Computed values

## NbW4Mo in C2/m, No. 12, uniaxial [010] strain of +1.5%
vdW-DF2 results
average volume per atom: 17 Å³/atom

## VTiCN in R3m, No. 160
GFN1-xTB (tight binding) results
average volume per atom: 9 Å³/atom

## AlB3N4 in P-4m2, No. 115, ε_biax = +3.6% in the (001) plane
PBEsol results
average volume per atom: 7 Å³/atom

## BaPt2In2 in I4/mmm, No. 139
r2SCAN+SOC results
average volume per atom: 24 Å³/atom

## HfTa2C2 in C2/m, No. 12
r2SCAN results
average volume per atom: 14 Å³/atom

## Mg4BiAsN6 in Cm, No. 8
PET-OMat-S+D3(BJ) (machine-learned potential) results
average volume per atom: 13 Å³/atom

## ZrVSi in P4/nmm
PET-OMAD-S (machine-learned potential) results
average volume per atom: 16 Å³/atom
experiment: volume 16.41 Å³/atom (diffraction)

## cadmium thioaluminate (CdAl2S4) in R-3m, No. 166
rVV10 results
average volume per atom: 22 Å³/atom
experiment: CdAl2S4 (I-4): volume 22.82 Å³/atom (diffraction)

## CsKNb2O6 in R3m, No. 160
r2SCAN+D3(BJ)-ATM results
average volume per atom: 14 Å³/atom

## Li3RhO4 in Cmmm
HISS results
remark: not the ground state
average volume per atom: 9 Å³/atom

## In4NPAs2 in I-4, No. 82
r2SCAN+D4 results
average volume per atom: 24 Å³/atom

## ScRuCo2C in P4/mmm, No. 123, ε_biax = -2% in the (001) plane
PET-OMat-S (machine-learned potential) results
average volume per atom: 12 Å³/atom